First-principles data

compound & space group & system & method & result & measured \\
\hline
Lu$_7$Ni$_2$Te$_2$ & Imm2 & - & DFT-PBE & heat of formation -0.6 eV/atom & - \\
CrVCl$_4$ & C2/c & - & r2SCAN+U & energy of the lowest non-ferromagnetic order relative to the ferromagnetic state -18 meV per magnetic atom & - \\
Li2NbH7 & Amm2 & - & DFT-r2SCAN & magnetic moment per atom 0.0 μB/atom & - \\
Mg$_2$(BH$_4$)F$_3$ & R$\bar{3}$ & orbitals: B F H Mg & r2SCAN+rVV10 & calculated monolayer E$_g$,dir − E$_g$ 0.00 eV; monolayer ionization potential 9.59 eV; vacuum level offset ΔE$_{vac}$ between the two sides of an isolated layer 0.00 eV; calculated band gap shift of the free-standing single layer relative to the bulk 0.38 eV; total magnetic moment per area of an isolated single layer 0 μB per nm² & - \\
Rb2LiAlF6 & R-3m & - & DFT-HSE06 & calculated E$_g$^dir 9.80 eV & - \\
RuPdGa$_2$ & Fm$\bar{3}$m & - & DFT-r2SCAN & shear modulus G 64 GPa; tensile modulus 173 GPa & - \\
NaSbO$_2$ & C2/c & - & r2SCAN+rVV10 & V/N 15 A^3/atom & - \\
MnFeNbO$_6$ & R3 & - & r2SCANh & heat of formation -2.2 eV/atom & - \\
LaGdO$_3$ & P3m1 & - & r2SCAN+rVV10 & V/N 15 A^3/atom & - \\
BaRh$_2$Ge$_2$ & I4/mmm & - & DFT-PBE & ρ$_{calc}$ 7.51 g/cc; decomposition energy (negative if stable) -160 meV/atom; E$_{coh}$ per atom 4.91 eV/atom; Fermi-level density of states 0.25 per eV per atom & - \\
CsAgPO4 & Cmme & - & DFT-r2SCAN & calculated bandgap 0.6 eV & - \\
Li$_2$ThO$_3$ & Immm & - & DFT-r2SCAN & magnetic moment per atom 0.0 μB/atom & - \\
LiBiPoI$_2$ & P6$_3$mc & - & optB86b-vdW & V/N 37 A^3/atom & - \\
Ra$_2$Fe$_2$OSe$_2$F$_2$ & I4/mmm & - & DFT-r2SCAN & magnetic moment per atom 0.0 μB/atom & - \\
Ir$_2$VAl & Fm$\bar{3}$m & - & DFT-PBE & V/N 14 A^3/atom & - \\
GaN & P3m1 & - & r2SCANh & V/N 11 A^3/atom & GaN (P63mc): volume 11.52 Å³/atom (diffraction) \\
AgF$_2$ & Immm & - & r2SCAN+rVV10 & V/N 14 A^3/atom & AgF2 (Pbca): volume 13.59 Å³/atom (diffraction) \\
Fe$_3$CoAs$_2$ & P$\bar{4}$m2 & - & DFT-r2SCAN & largest atom-resolved magnetic moment 3.05 μ_B; volume magnetization μ$_{0M}$ 0.00 T; absolute DOS spin polarization at E$_F$ 0.0 %; energy of the lowest non-ferromagnetic order relative to the ferromagnetic state -11 meV per magnetic atom & - \\
Zr$_5$Ti$_2$Mo$_9$Si$_2$ & P3m1 & - & DFT-PBE & ρ$_{calc}$ 7.70 g/cc; decomposition energy (negative if stable) 109 meV/atom; E$_{coh}$ per atom 6.21 eV/atom; Fermi-level density of states 0.83 per eV per atom & - \\
KFeSi$_2$O$_6$ & Fdd2 & - & r2SCAN+U & ρ$_{calc}$ 2.59 g/cc & KFeSi2O6 (Fe-leucite, pseudo-isometric, I41/a): density 2.59 g/cm³ \\
Ta$_2$O$_3$I$_4$ & R3 & - & DFT-r2SCAN & heat of formation -1.7 eV/atom & - \\
Rb$_2$CoI$_4$ & P2$_1$/m & - & r2SCAN+U & ρ$_{calc}$ 3.91 g/cc; decomposition energy (negative if stable) -42 meV/atom & density 4.02 g/cm³ (Sr2GeS4 type, single crystal, measured density) \\
Fe$_2$SiO$_4$F & P$\bar{1}$ & - & r2SCAN+U & largest atom-resolved magnetic moment 4.04 μ_B; volume magnetization μ$_{0M}$ 0.00 T; energy of the lowest non-ferromagnetic order relative to the ferromagnetic state -40 meV per magnetic atom & - \\
YRh$_4$B$_4$ & P4$_2$/nmc & - & DFT-r2SCAN & heat of formation -0.6 eV/atom & - \\